Simulation summary

- NbCoTe2 (P3m1), nanosheet, 1 layer: LAK (remark: doubtful) VBM depth below vacuum 4.87 eV
- MgCdO2 (0 0 1) surface (Pmmn), 12.8 Å film: HSE06 hybrid DFT VBM depth below vacuum 5.51 eV
- Cd3SSeTe (P63mc), (10-10) surface, 7.5 Å film: r2SCAN meta-GGA VBM depth below vacuum 5.50 eV
- Al5NP3As (0 1 0) surface (Imm2), 7.5 Å film: HSE12 VBM depth below vacuum 5.84 eV
- KCd2F5 (1 0 0) surface (Immm), 7.0 Å film: DFT (PBEsol) VBM depth below vacuum 7.07 eV
- MgZn2O3 (P-3m1), (11-20) surface, 9.0 Å film: HSE12 VBM depth below vacuum 6.11 eV
- post-perovskite CaSnO3 (1 1 0) surface, 6.0 Å film: DFT-LDA VBM depth below vacuum 5.27 eV; vs experimental value: CaSnO3 (Pnma): ionisation energy = 8.305 eV (film, 12 nm, in situ UPS)
- Li5NBr2 (0 1 0) surface (Immm), 9.0 Å film: r2SCAN meta-GGA VBM depth below vacuum 2.95 eV
- PtTeSe4, nanosheet: HSE06 hybrid DFT VBM depth below vacuum 5.37 eV
- NaAlP2Se6, nanosheet: rev-vdW-DF2 VBM depth below vacuum 6.31 eV
- CoAs2O6 (11-20) surface (P-31m), 4.8 Å film: HSE06 hybrid DFT (remark: not the ground state) VBM depth below vacuum 8.58 eV
- KCuTe, (11-20) thin film, about 11 Å thick (on the ordered crystal's own axes): HSE06 hybrid DFT VBM depth below vacuum 4.44 eV